DFT results

Ag2SiSe3 [Cmc21], (100) surface, 12.0 Å film by HISS → theoretical bandgap 2.6 eV
RuCr [Pm3̄m] by DFT (LDA) → theoretical bandgap 0.0 eV
hexagonal Ni₃N, (112̄0) surface, 4.5 Å film by DFT-PBEsol → theoretical bandgap 0.0 eV
NbPdSi [P-62m] by DFT-HSE06 → theoretical bandgap 0.0 eV
Zr2CoNiPd2Ge3 [Amm2] by DFT-HSE06 → theoretical bandgap 0.0 eV
WSi₂C₃ [I4̄m2], (100) surface, 9.3 Å film by DFT-r2SCAN → theoretical bandgap 0.0 eV
Al₂GaN₃ [P31m], (101̄0) surface, 4.7 Å film by sX-LDA → theoretical bandgap 2.4 eV; vs expt.: Al2GaN3 (alloy, P63mc): band gap = 4.87 eV (film, optical transmittance and reflectance)
HgZn4SeTe4 [R3m], (11-20) surface, 8.6 Å film by HISS → theoretical bandgap 2.5 eV
AlIn₂La₆ [P6̄2m], (101̄0) surface, 7.3 Å film by DFT-HSE06 → theoretical bandgap 0.0 eV
WMoS4 [Cmm2] by BEEF-vdW → theoretical bandgap 1.0 eV; vs expt.: WMoS4 (alloy, P63/mmc): band gap = 1.4 eV (photoluminescence at ambient conditions)
MoCo3Ni4 [I4/mmm], (100) surface, 8.7 Å film by DFT-HSE06 → theoretical bandgap 0.0 eV
ZrSnS₃ [Pnma], (010) surface, 5.5 Å film by DFT-HSE06 → theoretical bandgap 2.4 eV; vs expt.: bulk ZrSnS3 (Pnma): band gap = 1.16 eV (powder, optical measurement)
Pt₃TiTa₄ [Cmmm] by LAK → theoretical bandgap 0.0 eV
Ga₅InP₄As₂ [Cm] by DFT-HSE06 → theoretical bandgap 1.7 eV
SnZnCo, (100)-cut slab, about 10 Å thick (on the ordered crystal's own axes), with Mn for the outermost Co by DFT-HSE06 → theoretical bandgap 0.0 eV
TiWTa₂C₄, (100)-cut slab, about 9 Å thick, with V for the outermost Ti by DFT-HSE06 → theoretical bandgap 0.0 eV